CdCr2Se4 spinel by r2SCAN+U -> net moment 0.86 μB per atom [measured: saturation moment per atom = 0.771 μB (spinel, 4 K)]
YPdAg2 in I4/mmm, (111) surface by r2SCAN -> surface energy 1.25 J/m²
NbNi in Pmma, No. 51 by r2SCAN+rVV10 -> energy of formation -0.13 eV per atom [measured: Nb6.5Ni6.5 (alloy, R-3m): formation enthalpy = -293.8 kJ/mol (calorimetry)]
ordered W0.5Mo0.5 in Fd-3m, No. 227, dilute Sb impurity by r2SCAN -> heat of solution of Sb 1.36 eV, heat of solution of Sb at saturation 1.36 eV, change of volume by one atom of Sb 3.4 Å³
TiTa5C6 in C2/m, No. 12 by r2SCAN -> adsorption energy of H by r2SCAN 0.041 eV
Pr4C2Br5 in C2/m, No. 12 by r2SCAN+rVV10 -> volume 27.3 Å³ per atom
SrTiO3 in R3m, No. 160 by HSE06 -> volume 11.9 Å³ per atom [measured: SrTiO3 (Pm-3m): volume = 11.91 Å³/atom (diffraction)]
Pd5InP in P4/mmm, No. 123 by r2SCAN -> shear modulus 60 GPa, Young's modulus 160 GPa
Cd3Ta2O8 in C2/c, No. 15 by r2SCAN -> energy of formation -2.27 eV per atom
Ti2MoIr (221) in Fm-3m, No. 225 by r2SCAN -> surface energy 2.91 J/m²
SmZn2Ga2 (001) in I4/mmm, No. 139 by BEEF-vdW, on RPBE's structures -> adsorption energy of C by BEEF-vdW 2.66 eV
tetradymite-type Bi2Te2Se by r2SCAN+D4 -> energy of formation -0.35 eV per atom [measured: formation enthalpy = -112 kJ/mol]
KDyO2 in R-3m, No. 166 by r2SCAN -> density 6.07 g/cm³, energy above competing phases -155 meV/atom [measured: density = 5.95 g/cm³ (α-NaFeO2 type, powder, directly measured, not X-ray density)]
ScVGe (001) in I4/mmm, No. 139 by r2SCAN -> adsorption energy of whole CH4 in r2SCAN -0.14 eV
B2 RuSi by r2SCAN+rVV10 -> density 8.72 g/cm³, energy above competing phases -74 meV/atom, cohesive energy 6.42 eV/atom, states at Fermi level 0.12 per eV per atom [measured: density = 8.5 g/cm³ (β, B2)]
CoSc7Br12 in R-3, No. 148 by r2SCAN+rVV10 -> shear modulus 20 GPa, Young's modulus 49 GPa
TaNb2O6 (001) in P42/mnm, No. 136 by r2SCAN -> surface energy 1.30 J/m²
Y16CoW7O48 in P1 by r2SCAN0 -> density 6.39 g/cm³, energy above competing phases 55 meV/atom
IrN2 in P21/c, No. 14 by HSE06 -> calculated least direct gap 1.77 eV, calculated band gap with spin-orbit coupling 1.13 eV
CoPt2 in I41/amd, interstitial O by r2SCAN -> binding energy of one added O atom 0.12 eV, volume that one added O atom takes up 11.3 Å³, change of the cell's net moment with one O atom added -0.22 μB
magnesiochromite (MgCr2O4), (100)-oriented surface by RPBE -> adsorption energy of COOH by RPBE -0.08 eV, adsorption energy of HCOO by RPBE -1.39 eV, adsorption energy of COOH less that of HCOO by RPBE 1.319 eV
Ta6Mo (20-3) in C2/m, No. 12 by r2SCAN+rVV10 -> surface energy 2.96 J/m²
BaHfN2 in P4/nmm, No. 129 by r2SCAN -> energy of the cheapest swap of two unlike atoms 3.20 eV
Dy4TcGa12 in Im-3m, No. 229 by r2SCAN -> shear modulus 45 GPa, Young's modulus 117 GPa